GaSc₃O₆ (R3) by LDA => E_form -3.65 eV/atom
K4SbTaO6 (P3) by r²SCAN => lowest optical-branch frequency at the BZ center (negative for an imaginary mode) 60.68 cm-1
PtSrSb (P6̄m2), biaxial ε∥ = +1.5%, (0001) plane by r²SCAN => density of states within about 0.2 eV of the Fermi energy 0.462 states/eV per atom, avg. Fermi velocity vF 6.485 10⁵ m/s, mean in-plane normal stress in the tension-positive convention 2.860 GPa
SnCSi2O8 (C2) by PBE0@PBE => calculated band-gap energy 5.53 eV
MgNiO2 (R-3m) by GGA-PBEsol => highest spin magnetic moment among all atomic sites 1.533 μB
Ge₅C₇ (P3m1), 4 GPa by GFN1-xTB (tight binding) => cell volume per atom 11.2 A^3/atom
H₂Sb₂HfO₆ (P3̄m1), 6 GPa by HSE06@PBE => calculated band-gap energy 4.48 eV
face-centered cubic Co by LAK => cell volume per atom 11.6 A^3/atom; vs experiment: volume 11.17 Å³/atom (diffraction)
ZrTiSiGe (Pmm2) by RPBE => density of states within about 0.2 eV of the Fermi energy 0.436 states/eV per atom
Al₂In₂Ba (Imm2), biaxial ε∥ = +2.4%, (001) plane by GGA-PBEsol => density of states within about 0.2 eV of the Fermi energy 0.324 states/eV per atom, strain energy per atom 6.833 meV per atom, mean in-plane normal stress in the tension-positive convention 1.574 GPa
Y₂PCl₃ (P4/mmm), +2% [110] uniaxial strain by PET-MAD-S 1.6 (machine-learned potential) => strain energy per atom 2.988 meV per atom, stress along the uniaxial loading direction (positive for tension) 1.755 GPa
In₂NAs (P4̄m2) by SevenNet-l3i5 (machine-learned potential) => bulk modulus B0 74 GPa
VTiCN (R3m) by PW91 (remark: doubtful: it includes the strain energy of another functional's geometry) => E_form -1.07 eV/atom
NiCoSi₄ (C2/m) by LDA => minimum first-shell distance around Co 2.267 Å, maximum first-shell Co–neighbour separation r_max 2.298 Å
Co₃CdO₄ (Pm) by GGA-PBE (remark: not the ground state) => net magnetic moment μ 1.13 μB/atom
VRbCs₂O₃ (P2₁/c) by PBE+U => cell volume per atom 24.1 A^3/atom
ordered Ga₀.₇₅Al₀.₂₅N (Pm), biaxial ε∥ = -1.5%, (001) plane by PET-OMAD-S (machine-learned potential) => strain energy per atom 5.942 meV per atom, mean in-plane normal stress in the tension-positive convention -5.753 GPa
Pb2GeSi5 (Cm), -3% uniaxial strain along [010], other dimensions held by r²SCAN => average nearest-neighbor distance 2.439 Å, minimum first-shell distance around Si 2.377 Å, maximum first-shell Si–neighbour separation r_max 2.596 Å
Sc2AlP3 (P-6m2) by PW91 => density of states within about 0.2 eV of the Fermi energy 0.183 states/eV per atom
ScAg4 (I4/m) by GGA-PBE => Fermi-level density of states 0.362 states/eV per atom
NiFeB (Fmmm), biaxial ε∥ = -1.5%, (100) plane by GGA-PBEsol => density of states within about 0.2 eV of the Fermi energy 0.808 states/eV per atom, degree of spin polarisation around EF -14.41 %, highest spin magnetic moment among all atomic sites 1.605 μB, strain energy per atom 6.064 meV per atom, mean in-plane normal stress in the tension-positive convention -7.161 GPa
GaIn₃Se₃S (P3m1) by HSE06 => calculated band-gap energy 1.33 eV
4H-SiC, biaxial ε∥ = +1%, (0001) plane by revPBE => electron effective mass m* 0.35 m₀; vs experiment: unstrained SiC (4H, P63mc): electron mass 0.36 m_e (conductivity)
RuGe (Pm-3m), on the lattice of RuSi by GGA-PBE => bulk modulus B0 336 GPa